crystal	symmetry	system	method	remark	work function [eV]	observed
TaWSe₄	C2/m	nanosheet, 2-layer slab	DFT (LDA)	-	5.62	-
WSTe	R3m	sheet, 3 layers	PBE+D3(BJ)	doubtful	2.97	-
Ba₃Al₂Si₂	-	slab model of the (010) surface, film thickness ~10 Å	optB86b-vdW	-	2.94	-
(100)-oriented LaSbTe surface	P4/nmm	film 6.5 angstroms in thickness	DFT-r2SCAN	-	4.36	-
SnZrTeSSe2	-	sheet	DFT-r2SCAN	doubtful	5.63	-
LaCd	-	slab model of the (110) surface, ~11 Å thick, outermost Cd replaced by Hg	DFT (LDA)	-	3.21	-
trigonal Te	P3121	(0001) surface, 9.9 Å film	DFT-HSE06	-	4.49	Te (P3121): work function 4.95 eV
(110)-oriented MgHg₂ surface	I4/mmm	film 8.3 angstroms in thickness	DFT-PBEsol	-	3.40	-